First-principles data

BiNaS2(11-20) [No. 166] (8.1 Å thin film) was studied in rSCAN, where its calculated bandgap equals 2.15 eV. As measured, BiNaS2 (alloy, Fm-3m) has a band gap of 1.4 eV (nanostructure, optical absorption).
MoZrSe2Te2 [No. 8] was studied in PBE+D3(BJ), where its calculated bandgap equals 0.00 eV.
Within PBEsol, Al3Hf2(100) [No. 43] (7.1 Å thin film) is found to have an E_vac − EF of 4.00 eV.
Within rVV10, the (010) surface of SiO2 [Cc] (13.1 Å film) (remark: doubtful: it includes the strain energy of another functional's geometry) is found to have a surface energy of 1.81 J/m2. When SiO2 (amorphous) is measured, the mean surface energy is 0.259 J/m² (296 K, surface in air, HF solution calorimetry).
Neutral Y(i) in half-Heusler PtYSb (48-atom supercell) was studied in PBE (remark: doubtful: the moment doesn't fit the electron count, so bands are partly filled on this k-mesh), where its net spin magnetisation per cell equals 0.720 Bohr magnetons and its largest on-site spin moment equals 0.139 Bohr magnetons.
Within PBE, WTaCO(11-20) [No. 156] (6.1 Å thin film) is found to have an average distance from each atom to its closest neighbor of 2.006 Å, a film thickness measured between the outermost atomic centers of 4.804 Å and a minimum nearest-neighbour distance of 1.876 Å.
Neutral V(Ti) in TaTiSi4 [No. 38] (pure-element reservoirs, 30-atom supercell) was studied in r2SCAN+rVV10 (remark: doubtful: it includes the strain energy of another functional's geometry), where its formation energy equals 2.13 eV.
Within HSE06@PBE, a nanosheet of Ga4In2Se3S3 [No. 8] (1L) is found to have a calculated smallest direct gap of 2.858 eV.
A film with its surfaces parallel to the (110) planes of AlSb (approximately 8 Å thick) was studied in HSE06, where its calculated bandgap equals 0.00 eV.
Within r2SCAN+rVV10, a nanosheet of ZrHf3Se8 [No. 164] (2-layer) is found to have an electron effective mass of 0.35 m₀.
Within PBE+D3, a nanosheet of GaAl5Se3S3 is found to have a mixing energy relative to isostructural Ga2SeS and Al2SeS sheets of -4.796 meV per atom.
Within r²SCAN, MoNiP2(10-10) [No. 194] (8.7 Å thin film) (remark: doubtful: it includes the strain energy of another functional's geometry) is found to have a surface energy of 1.82 J/m2.
Within r2SCAN+rVV10, neutral O(i) in ZrHf5N6 [No. 10] (24-atom supercell) is found to have an electronic density of states near the Fermi level (within about 0.4 eV) of 0.250 states/eV per atom.
hexagonal MoP(11-20) (8.1 Å thin film) was studied in LDA (remark: doubtful: it includes the strain energy of another functional's geometry), where its surface energy equals 2.93 J/m2.
A film with its surfaces parallel to the (110) planes of BN (approx. thickness 9 Å, Ga instead of the outermost B) was studied in PBE, where its E_vac − EF equals 3.11 eV.
Within PBE, CrAlZnS4 [No. 74] is found to have a net magnetization of 0.43 μ_B/atom.
Within PBEsol, Al3Ni2Pt(100) [No. 65] (6.2 Å thin film) is found to have a surface energy of 1.60 J/m2.
Within BLYP, AlInCdO4(11-20) [No. 160] (8.3 Å thin film) is found to have a calculated bandgap of 1.32 eV.
TiZrSi4 [No. 38] was studied in SevenNet-0 (machine-learned potential), where its enthalpy of formation equals -0.61 eV atom⁻¹.
ZnO(10-10) (5.6 Å thin film) was studied in r²SCAN, where its calculated smallest direct gap equals 1.663 eV. In the lab, bulk ZnO (P63mc) shows a band gap of 3.3 eV (298 K).
A film with its surfaces parallel to the (100) planes of WNbSi4 (~8 Å slab cut parallel to {001} of the tetragonal parent structure, with As occupying the outermost Si sites) was studied in PBEsol, where its electronic density of states near the Fermi level (within about 0.2 eV) equals 0.513 states/eV per atom.
ZrBeB(11-20) [No. 187] (8.5 Å thin film) was studied in PBEsol, where its surface energy equals 3.14 J/m2.
Within PBE+D4, Na2KSbS4 [No. 121] (remark: doubtful: the cell and its end members may not have kept one structure) is found to have a formation energy referenced to the I-43m phases of Na3SbS4 and K3SbS4 of -2.424 meV per atom.
Within PBEsol, Zr(Ti) in NiTiSi2 [No. 123] (substituted fraction x = 1/8) is found to have an electronic density of states near the Fermi level (within about 0.4 eV) of 0.496 states/eV per atom.